formula & case & method & volume [Å³ per atom] & measured \\
\hline
hexagonal titanium diboride & uniaxial [11$\bar{2}$0] strain of -1.5% & DFT-PBEsol & 8.3 & unstrained TiB2 (P6/mmm): volume = 8.55 Å³/atom (diffraction) \\